PET-OMAD-S (machine-learned potential) gives MoAg (Cmmm) an E_form of 0.5 eV per atom. DFT-PBEsol gives α-PbO2-type germanium oxide (Pbcn) (remark: doubtful: it includes the strain energy of another functional's geometry) an energy relative to the P3221 phase of -110.5 meV atom⁻¹. DFT (r2SCAN) gives FeCu₄ (R-3m) a magnetic moment of 0.6 Bohr magnetons per atom. In experiments on Fe0.2Cu0.8 (alloy, fcc, Fm-3m), the saturation moment per atom is 0.61 μB (nanostructure, per Fe atom, extrapolated to 0 K, nanocrystalline metastable alloy, magnetization). DFT-PBE gives ScIn₃N₄ (Pm-3m) a polycrystalline longitudinal elastic wave velocity v_l of 6.421 km s⁻¹, a speed of sound (shear waves, polycrystal) of 3.693 km s⁻¹ and a θ_D^el of 523.2 K. optB88-vdW predicts that In₂GaAl₃P₆ (P-4m2) (-1% biaxial strain in the (110) plane) (remark: doubtful) has an electron effective mass m* of 0.31 m_0. HSE06@PBE predicts that orthorhombic perovskite potassium niobium oxide (+1% uniaxial strain along [100]) has a calculated smallest direct gap of 4.789 eV. DFT-PBE predicts that VTaO₄ (Cmc2₁) (remark: doubtful: it includes the strain energy of another functional's geometry) has an E_form of -2.4 eV per atom. PET-OMat-S (machine-learned potential) gives SnSi₃O₈ (C2/m) (-1% biaxial strain in the (010) plane) an energy relative to the unstrained structure of 2.278 meV atom⁻¹ and a mean biaxial stress (tension positive) of -4.189 GPa. WC gives wurtzite ZnSe (P63mc) (+3% biaxial strain in the (0001) plane) an electron effective mass m* of 0.07 m_0. Experiment gives unstrained ZnSe (F-43m) an electron mass of 0.137 m_e (bare mass, polaron effect removed, cyclotron resonance). PBE+rVV10L predicts that ZrW₂S₆ (P-3m1) has a calculated electronic band gap of 0.0 eV. PET-OMat-S (machine-learned potential) gives AlTa₂IrCo₈ (Cm) (remark: without LO-TO splitting) a maximum zone-center phonon frequency (no LO-TO splitting) of 347 cm-1. r2SCAN+D3(BJ) predicts that WReS₂Se₂ (P-6m2) (+0.75% biaxial strain in the (0001) plane) has a strain perpendicular to the (0001) plane of -0.661 %. DFT-PBEsol gives PtRhAl₄ (P4/mmm) (+3% uniaxial strain along [100]) a DOS within ~0.2 eV of E_F of 0.414 states/eV per atom, an energy relative to the unstrained structure of 10.75 meV atom⁻¹ and a σ (uniaxial, tension positive) of 6.492 GPa. PBE+D3(BJ) predicts that P₂TeO₈ (Pnnm) (started as Pnnm) (remark: doubtful: the gap is so narrow that the bands may be crossed or inverted) has a calculated electronic band gap of 0.1 eV. DFT-PBE gives double perovskite Ba₂LaIrO₆ (R-3) (-1.2% biaxial strain in the (0001) plane) a DOS within ~0.2 eV of E_F of 0.359 states/eV per atom, a spin polarisation near the Fermi level of -96.15 %, a highest spin magnetic moment among all atomic sites of 0.865 μ_B, an energy relative to the unstrained structure of 2.166 meV atom⁻¹ and a mean biaxial stress (tension positive) of -1.691 GPa. DFT-PBEsol gives corundum-type indium sesquioxide (R-3c) (remark: without LO-TO splitting) a maximum zone-center phonon frequency (no LO-TO splitting) of 589 cm-1. As measured, In2O3 (R-3c) has a highest zone-centre phonon of 590 cm⁻¹ (the highest Raman-active mode, of Eg symmetry, at room temperature, by Raman scattering, on a powder). DFT-PBEsol predicts that LuYSc2O6 (P4/mmm) has a density of 6.005 g/cm^3, an average nearest-neighbor distance of 2.141 angstrom, a lattice parameter along the a axis of 3.962 angstrom, a lattice parameter c of 7.924 angstrom and an average distance from the Lu site to its 12 nearest neighbors of 2.789 angstrom. DFT-PBEsol gives Co2NiPt2CuAl6 (Pmm2) (+0.8% uniaxial strain along [001]) a maximum distance from Co to its first-shell neighbors of 2.552 angstrom and an average Poisson strain of -0.253 %. GFN1-xTB (tight binding) predicts that hcp metallic rhodium (+1.6% uniaxial strain along [11-20]) has a lowest ω_opt(Γ) (< 0 if imaginary) of 93.34 cm-1. WC gives ScBiFe₂O₆ (R3) (no spin) a calculated electronic band gap of 0.0 eV. DFT-PBEsol predicts that NbC (P63/mmc) (on the lattice of NbN) has a DOS within ~0.2 eV of E_F of 0.225 states/eV per atom. r2SCAN+rVV10 predicts that 1T-titanium(IV) sulfide (+2% biaxial strain in the (0001) plane, other dimensions held) has a lowest ω_opt(Γ) (< 0 if imaginary) of 122.7 cm-1. r2SCAN+rVV10 predicts that ReSSe (P-3m1) has an E_form of -0.3 eV per atom. DFT-PBE gives NbZrCrN₃ (I4mm) (remark: not the ground state) an average volume per atom of 11 A^3/atom.